Simulation summary

α-cristobalite silicon dioxide (#92), -1% biaxial strain in the (100) plane / GGA-PBEsol (remark: without LO-TO splitting) / ω_max(Γ): 1182 cm^-1; vs experiment: unstrained SiO2 (P41212): highest zone-centre phonon = 1196 cm⁻¹ (powder, infrared spectroscopy)
HfZrVN3 (#156) / PET-OMat-S (machine-learned potential) (remark: not the ground state; without LO-TO splitting) / ω_max(Γ): 535 cm^-1
2H-tungsten disulphide (#194) / optB88-vdW (remark: without LO-TO splitting) / ω_max(Γ): 431 cm^-1; vs experiment: highest zone-centre phonon = 438.3 cm⁻¹ (powder, 300 K, infrared reflectance)
ordered HgSe0.75S0.25 (#38) / GGA-PBEsol (remark: without LO-TO splitting) / ω_max(Γ): 239 cm^-1
Ti2Sn3S10 (#164), on the lattice of Hf2Sn3S10 / HSE06+D3(BJ) (remark: without LO-TO splitting) / ω_max(Γ): 379 cm^-1
Ti2Cr (#63), -1.2% uniaxial strain along [010] / PET-MAD-S 1.6 (machine-learned potential) (remark: without LO-TO splitting) / ω_max(Γ): 274 cm^-1
KScS2 (#164) / r²SCAN (remark: without LO-TO splitting) / ω_max(Γ): 343 cm^-1
TiCo4Ag3 (I4/mmm) / r²SCAN (remark: doubtful; without LO-TO splitting) / ω_max(Γ): 271 cm^-1